Pt2S2SeTe in Cm, no. 8, neutral Cu_i, pure-element reservoirs, 36-atom supercell by N12 (remark: doubtful: it includes the strain energy of another functional's geometry) → formation energy 1.1 eV
silver nitrate (AgNO3) in R-3c, no. 167, neutral Va_O, cell size N_atoms = 30 by HSE06 hybrid DFT → calculated maximum gap around the Fermi energy 3.659 eV, calculated E_gap (HOMO-LUMO) 3.659 eV
monoclinic TbHO2 by r2SCAN meta-GGA → cell volume per atom 11 Å³/atom
2H-tin disulfide, vanadium atom occupying a Sn lattice site, on 1 of 9 sublattice sites by HSE06+D3(BJ) (remark: doubtful: it includes the strain energy of another functional's geometry) → substitutional energy -0.3 eV
ZrCu4Al in F-43m, no. 216, Cd_Al, Cd doping level: 25% by r2SCAN+SOC → N(E) within ~0.4 eV of EF 0.441 states/eV per atom
Fe2Co2PtNi3 in Pmm2, no. 25 by r2SCAN meta-GGA → unit cell dimension a 3.611 Å, b-axis length 3.618 Å, cell length c 7.104 Å
Mo3Ir2Cu3 in R32, neutral Cu vacancy, 32-atom cell by r2SCAN+SOC → N(E) within ~0.4 eV of EF 0.660 states/eV per atom
CuIn3P2S2 in P-4m2, no. 115 by DFT (PBEsol) → cell volume per atom 23 Å³/atom
SrRuP2O8 in C2/m, no. 12, N_O (site 1 of 3), N doping level: 3.12% by r2SCAN meta-GGA → unit cell dimension a 7.953 Å, b-axis length 5.232 Å, cell length c 7.432 Å, mean nearest-neighbor distance dNN of the dopant site 1.667 Å, atomic volume change ΔΩ/Ω0 0.200 %
Li4ScIn3Te8 in C2/m, no. 12 by r2SCAN meta-GGA → cell volume per atom 27 Å³/atom
(110)-oriented RuPd5GeSi2 surface in Amm2, no. 38, film 6.9 angstroms in thickness by r2SCAN meta-GGA → work function 4.6 eV
BiTeO3I in P21/c, Pb substituting for Bi, 1 in 4 by SCAN+rVV10 (remark: doubtful: it includes the strain energy of another functional's geometry) → substitutional energy 0.8 eV
(001)-oriented V3Ru surface in Cmcm, no. 63, film 8.4 angstroms in thickness by vdW-DF3-opt1 (remark: doubtful: it includes the strain energy of another functional's geometry) → γ_surf 3.1 J/m^2
(100)-oriented Rb2TiCl4Br2 surface in I4/mmm, no. 139, film 14.3 angstroms in thickness by MS-PBEl → EA 4.5 eV
(110)-oriented ordered Hf0.2Ti0.8C surface in I4/mmm, no. 139, film 6.6 angstroms in thickness by DFT (PBEsol) → work function 4.3 eV
Zr2VPt in P4/mmm, no. 123, neutral Va_V, cell size N_atoms = 32 by r2SCAN+rVV10 → N(E) within ~0.4 eV of EF 0.725 states/eV per atom, electron spin polarization in an energy window around EF -38.01 %, net spin magnetization integrated over the cell 11.09 Bohr magnetons, maximum atom-resolved spin moment 1.996 Bohr magnetons
N5S5Cl in C2/c, no. 15, Se_Cl, on 1 of 4 sublattice sites by HSE06+D3(BJ) → calculated maximum gap around the Fermi energy 1.124 eV, calculated E_gap (HOMO-LUMO) 1.124 eV, net spin magnetization integrated over the cell 1 Bohr magnetons, maximum atom-resolved spin moment 0.488 Bohr magnetons
(10-10)-oriented GaBiTe2 surface in R-3m, no. 166, film 6.3 angstroms in thickness by DFT-LDA (remark: doubtful: it includes the strain energy of another functional's geometry) → γ_surf 0.6 J/m^2
Sc2Ir5B2Si in P4/mbm, no. 127, neutral Sc_Ir (4-fold site), cell size N_atoms = 40 by MVS → N(E) within ~0.4 eV of EF 0.238 states/eV per atom
HfCuAl5 in P4/mmm, no. 123, Zn_Cu, on 1 of 4 sublattice sites by HSE06 hybrid DFT → substitutional energy 1.1 eV
ScCuSe2, (110) film, about 11 Å thick (on the ordered crystal's own axes), with S for the outermost Se by r2SCAN meta-GGA → EA 4.1 eV
MoNi2Zn, (110)-cut slab, ~7 Å thick, outermost Mo replaced by Ti by DFT (PBEsol) → mean NN distance 2.494 Å, distance between the outermost atomic planes 5.818 Å, separation between a replacement atom and the closest atom in the rest of the thin film 2.589 Å
PdAsS in P213, no. 198, Te_S, on 1 of 8 sublattice sites by DFT (PBEsol) → N(E) within ~0.4 eV of EF 0.423 states/eV per atom
Co4Pt in I4/m, (110) surface, 4.0 Å film by r2SCAN meta-GGA (remark: doubtful: it includes the strain energy of another functional's geometry) → γ_surf 2.5 J/m^2
CaFeIrP2 in I-4m2, no. 119, neutral P_Fe, pure-element reservoirs, 25-atom supercell by DFT (PBEsol) → formation energy 2.7 eV
Ru2IrCuAl4 in P4/mmm by DFT-LDA → N(E) within ~0.4 eV of EF 0.326 states/eV per atom
α-cristobalite germanium dioxide in P41212, no. 92 by PBEsol+D3(BJ) → calculated bandgap energy 3.5 eV; vs expt.: GeO2 (rutile, P42/mnm): optical gap 5.35 eV (direct-allowed transition)
LiH3S2 in C2/m, no. 12 by HSE06+D3 → electron effective mass m* 0.51 m_0
Tl2HgGeTe4 in I-42m, (100) surface, 4.2 Å film by HSE06 hybrid DFT → calculated bandgap energy 1.2 eV
(100)-oriented Ca2CdAsBi surface in Cmc21, no. 36, film 8.9 angstroms in thickness by vdW-DF3-opt1 → EA 3.7 eV
W2MoN3 in P-6m2, neutral W-on-Mo antisite, 24-atom cell by DFT (PBEsol) → average outward displacement of the defect's nearest neighbors -0.016 Å, maximum atomic displacement in the host lattice 0.098 Å
CeRuSi3 in I4mm, no. 107 by r2SCAN meta-GGA → calculated bandgap energy 0.0 eV; vs expt.: band gap 0 eV (a metal, no gap)